DFT results

[PBEsol] AgGaTe2 in I-42d, -1.5% uniaxial strain along [110]: average volume per atom = 29.7 A^3/atom [lab value: unstrained AgGaTe2 (I-42d): volume = 29.51 Å³/atom (diffraction)]
[MACE-MPA-0 (machine-learned potential)] Y2ScInN4 in P4/mmm, +3% biaxial strain in the (001) plane: strain energy per atom = 22.61 meV per atom, avg. in-plane stress (+ = tension) = 8.176 GPa
[PBEsol] potassium niobium oxide in P4mm, uniaxial strain ∥ [001]: -1%: calculated smallest direct gap = 2.394 eV
[AM05+SOC] K2Ag4BiAs in Pmm2: DOS within ~0.2 eV of EF = 0.072 states/eV per atom
[PBEsol] FrLiHgTeSe in C2221 (remark: doubtful): static k value = 14.1
[HSE06] KBr2 in C2/m, +1.5% (100) biaxial strain: calculated E_gap = 3.38 eV
[Stillinger-Weber (force field)] ordered Cd0.6Hg0.4S0.8Te0.2 in Imm2, +1.5% (100) biaxial strain: minimum optical phonon frequency ω_min at the Γ point (imaginary modes negative) = 43.47 cm^-1
[AM05] ordered Mg0.8Zn0.2S0.8Se0.2 in R3m (remark: doubtful: it includes the strain energy of another functional's geometry): heat of formation = -1.19 eV atom⁻¹
[MACE-MPA-0 (machine-learned potential)] Ba2Au4ZnGaIn2 in C222, -1% (001) biaxial strain: average volume per atom = 25.3 A^3/atom
[r2SCAN] ordered Ga0.2In0.8As0.6P0.4 in R3m, pressurized to 1 GPa (remark: without LO-TO splitting): highest Γ-point phonon frequency = 336 cm^-1
[HSE06] scandium(III) oxide in P6_3/mmc: average volume per atom = 12.2 A^3/atom [lab value: Sc2O3 (Ia-3): volume = 11.96 Å³/atom (diffraction)]
[rVV10] vanadium(V) oxide arsenate in P4/nmm (remark: doubtful: two programs disagree under rVV10): effective mass of electrons = 1.42 m_e